DFT results

Task: estimate the LDA result for hexagonal KAs4O6Br [#191] (on the lattice of KAs4O6Cl).
Answer: computed VBM–CBM gap 2.6 eV

Q: What does GGA-PBE give for monoclinic Ag5CuSn2 [#11] (+1.2% uniaxial strain along [001])?
A: The computed VBM–CBM gap is 0.0 eV.

Task: estimate the HSE result for monoclinic ordered CdS0.5Te0.5 [#8] (+3% biaxial strain in the (010) plane).
Answer: computed VBM–CBM gap 0.7 eV

Task: estimate the HSE06@PBE result for orthorhombic Si2GeO6 [#21] (-2.4% biaxial strain in the (001) plane).
Answer: computed VBM–CBM gap 6.4 eV

Task: estimate the GGA-PBEsol result for rhombohedral ordered Au3Ga0.5Al0.5F6 [#166] (remark: doubtful: the gap is so narrow that the bands may be crossed or inverted).
Answer: computed VBM–CBM gap 0.0 eV

Q: What does PBEsol+SOC give for tetragonal SiGa [#119]?
A: The computed VBM–CBM gap is 0.0 eV.

Q: What does HSE06@PBE give for ferroelectric lithium metatantalate?
A: The computed VBM–CBM gap is 5.7 eV.
Experiment gives it an optical gap of 4.64 eV (single crystal, optical absorption).

Task: estimate the GLLB-SC result for Suzuki phase Li6MgF8.
Answer: computed VBM–CBM gap 14.4 eV

Task: estimate the GFN1-xTB (tight binding) result for hexagonal CSi5 [#187] (-0.5% biaxial strain in the (0001) plane).
Answer: computed VBM–CBM gap 0.0 eV

Task: estimate the HSE03 result for tetragonal ordered Hf0.5Ti0.5Te2 [#115].
Answer: computed VBM–CBM gap 0.0 eV

Task: estimate the r²SCAN result for trigonal CoAl2 [#164] (no spin).
Answer: computed VBM–CBM gap 0.0 eV

Task: estimate the HSE result for orthorhombic Cs2S3 (dicesium trisulfide) [#36].
Answer: computed VBM–CBM gap 2.4 eV

Q: What does HSE give for zinc-blende Si0.5Ge0.5 (-2% uniaxial strain along [111])?
A: The computed VBM–CBM gap is 0.9 eV.
Experimentally, Si0.5Ge0.5 (alloy, amorphous) has an optical gap of 1.43 eV (film, hydrogenated a-Si,Ge:H, about 50 at.% Ge, magnetron sputtered, Tauc plot).

Q: What does LDA give for monoclinic ordered In0.5Ga0.5P0.5As0.5 [#6]?
A: The computed VBM–CBM gap is 0.2 eV.

Q: What does GGA-PBEsol give for BN [Fm-3m]?
A: The computed VBM–CBM gap is 1.3 eV.
As measured, BN (hexagonal, P63/mmc) has a band gap of 6.5 eV (approximate value).

Task: estimate the HSE06@PBE result for MgZnO2 [R-3m].
Answer: computed VBM–CBM gap 4.5 eV
In experiments on Mg0.5Zn0.5O (alloy), the band gap is 4.5 eV (film, metastable solid solution).